Computed values

When ZnHg2S3 (Cc) is calculated with r2SCAN (remark: without LO-TO splitting), the highest optical phonon frequency at Γ is 308 cm⁻¹.
We ran PBEsol on Hf4AgN2S (P-6m2) (remark: without LO-TO splitting) and found that its highest optical phonon frequency at Γ is 532 cm⁻¹.
We ran PBEsol on Ba3Sc4O9 (R-3) (+3% biaxial strain in the (11-20) plane) (remark: without LO-TO splitting) and found that its highest optical phonon frequency at Γ is 676 cm⁻¹.
We ran HSE06 on ScLaPt2Al2 (P-3m1) (remark: without LO-TO splitting) and found that its highest optical phonon frequency at Γ is 326 cm⁻¹.
When rocksalt magnesium selenide (+1.2% axial strain in the [001] direction) is calculated with r2SCAN+D3(BJ) (remark: without LO-TO splitting), the highest optical phonon frequency at Γ is 201 cm⁻¹.
We ran PET-OMat-S (machine-learned potential) on Ga2B2N3As (Cm) (remark: without LO-TO splitting) and found that its highest optical phonon frequency at Γ is 896 cm⁻¹.
We ran HSE06+D3(BJ) on orthorhombic copper germanate (-0.5% equibiaxial strain in (001)) (remark: not the ground state; without LO-TO splitting) and found that its highest optical phonon frequency at Γ is 900 cm⁻¹. As measured, unstrained CuGeO3 (Pmma) has a highest zone-centre phonon of 879 cm⁻¹ (Raman scattering).
When NaLi3Be2S4 (Cm) (at 4 GPa) is calculated with PBEsol (remark: without LO-TO splitting), the highest optical phonon frequency at Γ is 635 cm⁻¹.
When CsKNa2Te2 (P4mm) is calculated with HSE06 (remark: without LO-TO splitting), the highest optical phonon frequency at Γ is 177 cm⁻¹.
We ran HSE06 on ZnAl4Sb4S (R3m) (sheared by +1.12% between the [0001] and [1-100] axes) (remark: without LO-TO splitting) and found that its highest optical phonon frequency at Γ is 441 cm⁻¹.
When LaRhAs (I41md) (-1.5% equibiaxial strain in (001)) is calculated with PET-OMat-S (machine-learned potential) (remark: without LO-TO splitting), the highest optical phonon frequency at Γ is 226 cm⁻¹.
We ran r2SCAN on Ga2Al4P3Sb3 (P-4m2) (remark: without LO-TO splitting) and found that its highest optical phonon frequency at Γ is 421 cm⁻¹.
When vanadium aluminum carbide (R-3m) is calculated with PET-OMat-S (machine-learned potential) (remark: without LO-TO splitting), the highest optical phonon frequency at Γ is 695 cm⁻¹.
We ran PBEsol on HfZr2SiO8 (P-42m) (remark: without LO-TO splitting) and found that its highest optical phonon frequency at Γ is 803 cm⁻¹.
We ran MACE-MPA-0 (machine-learned potential) on ZnSc2InN (P4/mmm) (remark: without LO-TO splitting) and found that its highest optical phonon frequency at Γ is 327 cm⁻¹.
We ran r2SCAN on Fr2KScI6 (Fm-3m) (remark: without LO-TO splitting) and found that its highest optical phonon frequency at Γ is 206 cm⁻¹.